Simulation summary

When Fr2Mn2BrCl5 [Amm2] (+2.4% uniaxial strain along [100]) is calculated with PBEsol (remark: not the ground state), the calculated VBM–CBM gap is 1.1 eV.
We ran LDA on Ba<sub>2</sub>Pt<sub>2</sub>Zn [R-3m] (remark: doubtful: it includes the strain energy of another functional's geometry) and found that its ΔE<sub>f</sub> is -0.5 eV atom⁻¹.
We ran MS1 on ordered Cs<sub>0.5</sub>Rb<sub>0.5</sub>AgBr<sub>0.5</sub>Cl<sub>1.5</sub> [Cm] and found that its ΔE<sub>f</sub> is -1.2 eV atom⁻¹.
When ScAgS<sub>2</sub> [C2] is calculated with PET-OMAD-S (machine-learned potential), the bulk modulus B is 75 GPa.
We ran LDA on Cs<sub>2</sub>TiBr<sub>5</sub>I [I4mm] and found that its atomic volume is 32 A^3/atom.
When Pb<sub>4</sub>SnTe<sub>5</sub> [R-3m] is calculated with HSE06, the atomic volume is 34 A^3/atom.
When NbAl [P2<sub>1</sub>3] is calculated with rSCAN, the density of states within about 0.2 eV of the Fermi energy is 0.778 states/eV per atom.
When Sc4O4I3Br [Cm] is calculated with r2SCAN+D3(BJ)-ATM, the calculated VBM–CBM gap is 2.3 eV.
In the lab, unstrained Bi2S3 (Pnma) shows a volume of 25.35 Å³/atom (diffraction). We ran r2SCAN+D3(BJ)-ATM on bismuthinite (bismuth sulfide) [Pnma] (-0.75% equibiaxial strain in (100)) and found that its atomic volume is 25 A^3/atom.
We ran HSE06 on Mg<sub>2</sub>VO<sub>3</sub> [Immm] and found that its atomic volume is 10 A^3/atom.
When Cr2GaC [C2/m] is calculated with r2SCAN, the density of states within about 0.2 eV of the Fermi energy is 0.642 states/eV per atom, the average electron speed at the Fermi level is 2.756 10⁵ m/s, the spin polarization ratio near the Fermi energy is 48.68 % and the largest atomic spin magnetic moment is 2.045 μB.
We ran PBEsol on Cd3Mg2SSe4 [R3m] (remark: doubtful) and found that its orientationally averaged electronic relative permittivity ε<sub>r</sub>,∞ is 6.171 and its long-wavelength index of refraction (isotropic average) is 2.484.
We ran PET-OMat-S (machine-learned potential) on Ca<sub>3</sub>Ag [Pm-3m] and found that its ΔE<sub>f</sub> is -0.1 eV atom⁻¹.
We ran MACE-MPA-0 (machine-learned potential) on Rh<sub>3</sub>CuNi<sub>4</sub> [P4/mmm] and found that its bulk modulus B is 200 GPa.
We ran r2SCAN+rVV10 on CdIn4P4Se [R3m] and found that its ΔE<sub>f</sub> is -0.4 eV atom⁻¹.
When Zn5S2SeTe2 [R3m] (+1.5% uniaxial strain along [1-100]) is calculated with Stillinger-Weber (force field), the ΔE vs. the undeformed cell is 1.945 meV/atom and the σ<sub>uniaxial</sub> (tensile > 0) is 1.716 GPa.